First-principles data

tetragonal Rb$_2$PtBr$_4$ (space group No. 123) | r²SCAN+rVV10 | density: 4.55 g/cm³ | energy above competing phases: 47 meV/atom | cohesive energy: 3.24 eV/atom
trigonal RbAu$_5$Sn$_4$ (space group No. 164) | DFT (PBE) | density: 9.60 g/cm³ | energy above competing phases: 63 meV/atom | cohesive energy: 3.05 eV/atom | states at Fermi level: 0.33 per eV per atom
NaVO2(OH)2 (space group Fdd2) | an optimally tuned hybrid (PBE-based) | theoretical excess of the least direct gap over the band gap, by the optimally tuned hybrid: 0.00 eV | tuned share of exact exchange at short range: 24.3 % | spread of the Wannier function that it's tuned on: 1.20 Å²
InN, (10$\bar{1}$0) facet | r²SCAN+rVV10 | surface energy: 1.64 J/m²
crystal of SnO$_2$ with gallium doping of 10^15 per cm³, thermally annealed at 430 °C following 800 °C growth at anion share 1 under hydrogen at 10^−0.3 bar | VASP (PBEsol) (remark: hydrogen from H2 or its compound with the anion, whichever gives it the lower chemical potential) | Fermi level at 300 K: 0.277 eV | acceptor level: 0.147 eV | log10 of the solubility per cm³: 19.31 | supersaturation: -1.02 eV
orthorhombic KTeF$_5$ (space group No. 57) | r2SCAN meta-GGA | formation energy: -2.58 eV per atom
Sr2PbHf2O7 (space group I4/mmm) | HSE06 hybrid DFT | theoretical least direct gap: 4.68 eV
chalcopyrite CuBSe2 (space group I-42d) | r²SCAN+rVV10 | volume: 16.7 Å³ per atom
BeAl2Te4 (space group I-42m), (001) surface | r²SCAN+rVV10 | semilocal ionisation energy: 5.36 eV | semilocal electron affinity: 3.46 eV
crystal of GaSb with zinc doping of 10^18.6 per cm³, thermally annealed at 450 °C following 700 °C growth at anion share 1 under hydrogen at 10^−1 bar | VASP (PBEsol with hybrid band edges) | log10 of the holes per cm³: 18.62 | acceptor level: 0.0107 eV | log10 of the compensating charge per cm³: 16.06 | supersaturation: -0.891 eV
tetragonal ZnBeS$_2$ (space group No. 122), sulfur-site phosphorus (PS) | the study of a defect (r²SCAN+rVV10, against HSE06's band edges, with one trapped carrier's self-interaction removed) | defect's formation energy in mid-gap, under the growth that favours it: 0.80 eV
Ru: the Ru(0001) surface with 1 O, 2 Ru and 1 H added, structure 508aac | Our DFT code (PBEsol) | energy from the start: -0.61 eV
ZrCu4Al8 (space group I4/mmm), pH: 7 | a Pourbaix diagram (r²SCAN, with tabulated energies of ions and oxides) | driving force to decompose in water at pH 7 and 1.23 V: 6.03 eV per atom | share of its atoms other than O and H that dissolve or leave as gas at pH 7 and 1.23 V: 0.0 % | volume of the solids with oxygen that it turns into at pH 7 and 1.23 V, over its own: 2.6
cubic ZrHg$_3$ (space group No. 221) | r2SCAN meta-GGA | volume: 21.4 Å³ per atom; vs measured: volume = 20.79 Å³/atom (diffraction)
monoclinic NdTmSiO$_5$ (space group No. 14) | r2SCAN meta-GGA | density: 6.83 g/cm³ | energy above competing phases: 52 meV/atom
CsCl-type LiPb | r²SCAN+rVV10 | theoretical band gap: 0.00 eV